## Au [Fm-3m], +1% biaxial strain in the (001) plane
PBEsol results
ab-plane ρ × λ: 8.360 10⁻¹⁶ Ω m²
bulk resistivity × MFP, c direction: 8.442 10⁻¹⁶ Ω m²
average in-plane stress (σxx + σyy)/2 (tensile > 0): 0.191 GPa

## alpha′-Ag3In [Pm-3m]
BLYP results
volume: 21 Å³ per atom
experimental value: volume = 17.79 Å³/atom (diffraction)